| compound | space group | case | experiment | theory | remark | result |
|---|---|---|---|---|---|---|
| cubic spinel Ge₃N₄ | - | - | Ge3N4 (phase not stated): formation enthalpy -15.7 kcal/mol (298 K) | DFT-LDA | - | formation energy -0.29 eV per atom |
| hcp Tc | - | - | Debye temperature 411 K (A3) | HSE06 hybrid DFT | - | Debye temperature 466 K |
| In4Te3 | Pnnm | on the r2SCAN+rVV10 structure | band gap 0.48 eV (In4Se3 type, orthorhombic, direct) | G0W0@HSE06 | - | calculated least direct gap 0.66 eV |
| SnP₂S₆ | R3 | - | - | r²SCAN, corrected for spin-orbit coupling | - | formation energy -0.36 eV per atom |
| SrO₂ | I4/mmm | - | formation enthalpy -641.42 kJ/mol, or -2.216 eV/atom (298 K) | DFT (PBE) | - | formation energy -1.87 eV per atom |
| MgCu2-type Al₂La | - | - | C11 144 GPa | r²SCANh | - | isotropic shear modulus 49.4 GPa; isotropic Young's modulus 120 GPa; isotropic Poisson's ratio 0.220; elastic constant C11 152 GPa; elastic constant C12 31.6 GPa; elastic constant C13 31.6 GPa |
| BaMnO3 | P63mc | - | BaMnO3 (hexagonal, P63/mmc): ordered moment 3 μB (for Mn, 1.8 K) | optB88-vdW | - | spin moment of Mn 2.19 μB |
| B₆P | R3̄m | - | - | r2SCAN meta-GGA | - | volume 8.7 Å³ per atom |
| CsCdAuS2 | Cmme | - | - | r²SCAN, corrected for spin-orbit coupling | - | formation energy -0.88 eV per atom |
| NaInSe2 | R-3m | on the r2SCAN structure | - | LC-ωPBE | - | calculated band gap 6.25 eV |
| fluorite-type Ga₂Au | - | - | - | r²SCAN+rVV10 | - | formation energy -0.21 eV per atom |
| Ga4SnS7 | Pc | - | a = 7.269, b = 6.361, c = 12.408 Å (293 K, X-ray diffraction, on the paper's own axes) | r²SCAN+D4 | - | lattice constant a 7.268 Å; lattice constant b 6.364 Å; lattice constant c 12.427 Å; cell angle β 106.56 degrees |
| cadmium ferrite (Fe₂CdO₄) | - | - | - | optB86b-vdW | - | spin moment of Fe 3.58 μB |
| Sr₂Si₅N₈ | Pmn2₁ | on the r2SCAN structure | optical gap 4.4 eV (approximate, reflection spectrum) | DD-RSH-CAM with spin-orbit coupling | - | calculated band gap 5.31 eV |
| SnAg₂BaS₄ | I222 | - | volume 24.78 Å³/atom (diffraction) | SCAN | - | volume 25.3 Å³ per atom |
| SiI₄ | Pa3̄ | - | formation enthalpy -189.5 kJ/mol (298 K) | r²SCAN+D3 | - | formation energy -0.41 eV per atom |
| NaCl-type RbBr | - | - | refractive index 1.5528 (fcc, at 589 nm) | BLYP | of the electrons alone, at long wavelengths | refractive index 1.54; birefringence 0.000 |
| cubic AgCs₂SbCl₆ | - | - | volume 30.32 Å³/atom (213 K, diffraction) | DFT (PBE) | - | volume 31.9 Å³ per atom |
| Y3Ga5O12 | Ia-3d | on the r2SCAN structure | band gap 6.6 eV (garnet, 298 K) | an optimally tuned hybrid with spin-orbit coupling | - | calculated least direct gap 6.24 eV |
| orthorhombic ScGdO₃ | - | - | a = 5.745, b = 7.931, c = 5.481 Å (orthorhombic perovskite, Pnma setting, powder X-ray diffraction, on the paper's own axes) | optB86b-vdW | - | lattice constant a 5.751 Å; lattice constant b 7.934 Å; lattice constant c 5.476 Å |
| SrN₂O₆ | Pa3̄ | - | C44 14.6 GPa (single crystal, 293 K, ultrasonic) | HSEsol | - | elastic constant C33 47.2 GPa; elastic constant C44 18.4 GPa; elastic constant C66 18.4 GPa |
| cubic Laves phase Fe₂Lu | - | - | - | vdW-DF-cx | - | formation energy -0.19 eV per atom |
| spinel Fe₂GeO₄ | - | - | volume 10.63 Å³/atom (diffraction) | HSE06 hybrid DFT | - | volume 10.7 Å³ per atom |
| Ag3CuS2 | I41/amd | - | - | PBE0 | - | formation energy -0.17 eV per atom |